LaCoGa6 in P4/mmm was studied in BEEF-vdW, where its average DOS within approximately ±0.2 eV of the Fermi level equals 0.446 states/eV per atom, its VRH shear modulus G equals 40.12 GPa, its VRH Young's modulus equals 102.4 GPa, its c11 equals 132.5 GPa, its c12 equals 39.43 GPa and its c13 equals 54.36 GPa. tetragonal Sc2PtCu2 in I4/mmm was studied in PBEsol, where its mean atomic volume equals 15.7 Å3/atom. B1 gallium mononitride (-0.75% biaxial strain in the (110) plane) was studied in r²SCAN, where its mean atomic volume equals 9.3 Å3/atom. When unstrained GaN (P63mc) is measured, the volume is 11.52 Å³/atom (diffraction). Within PET-OMat-S (machine-learned potential), orthorhombic Cu2CdSnSe4 (copper cadmium tin selenide) in Pmm2 (+1.5% shear strain between [001] and [010]) is found to have a strain energy E_s of 0.487 meV/atom and a shear stress component of 0.406 GPa. Within vdW-DF3-opt2, orthorhombic C5H5Br2N in Pca21 (at 6 GPa) is found to have a mean atomic volume of 10.3 Å3/atom. Experiment gives C5H5Br2N (Pca21) at ambient pressure a volume of 13.58 Å³/atom (297 K, diffraction). Within LDA, Mn3B in Pnma (on the lattice of Mn3C) is found to have a calculated E_g of 0.00 eV. Within SCAN, cubic SrGeCl6 in Fm-3m is found to have an electron effective mass m* of 0.51 m_e. monoclinic CsScH2P2O8 in P21/c (+1.5% uniaxial strain along [100]) was studied in r²SCAN, where its mean atomic volume equals 13.0 Å3/atom. When unstrained CsScH2P2O8 (P21/c) is measured, the volume is 12.88 Å³/atom (295 K, diffraction). Within r²SCAN, trigonal Mg7Bi2 in P-31m (remark: doubtful) is found to have an average DOS within approximately ±0.2 eV of the Fermi level of 0.399 states/eV per atom. La3Ni2S6 in I4/mmm was studied in HSE06, where its mean atomic volume equals 22.0 Å3/atom. Within r²SCAN, FePb2TaO6 in I4/m (remark: not the ground state) is found to have a ΔE_f of -2.02 eV atom⁻¹. tetragonal NbTiMoCo in P4mm was studied in PBEsol (remark: without LO-TO splitting), where its highest-frequency Γ mode without LO–TO splitting equals 306 1/cm. Within HSE06, YRh4Si6 in I-42m is found to have a calculated E_g of 0.00 eV. rhombohedral Mo3CrN4 in R-3m was studied in SCAN+rVV10, where its spin polarization near the Fermi level equals 10.00 %. Within r²SCAN, tetragonal FeGaO4 in I41md (+1.6% biaxial strain in the (001) plane) is found to have a lattice parameter a of 6.366 Å, a c of 5.736 Å, a density of 5.416 g cm⁻³, a nearest-neighbor distance averaged over all atoms of 1.836 Å, a minimum first-shell coordination distance d_min of Ga of 1.951 Å and a longest Ga–X distance (X = first-shell neighbor) of 1.958 Å. monoclinic La3CuO6 in P2/m was studied in GW (G0W0 from r2SCAN), where its calculated min. direct gap equals 2.703 eV.